Formula; Symmetry; Case; Method; Volume [Å³ per atom]; lab value
CaCd2P2; P-3m1; -; DFT (LDA); 20.9; volume 22.28 Å³/atom (diffraction)
La5V2O12; C2/m; ferromagnetic; DFT-PBEsol; 14.5; -
FeCo2Ga; Fm-3m; at 1.5 GPa; BEEF-vdW; 11.7; FeCo2Ga (Fm-3m) at ambient pressure: volume 11.80 Å³/atom (diffraction)
Cu7S5SeTe; R3m; P = 12 GPa; PET-MAD-S 1.6 (machine-learned potential); 16.6; -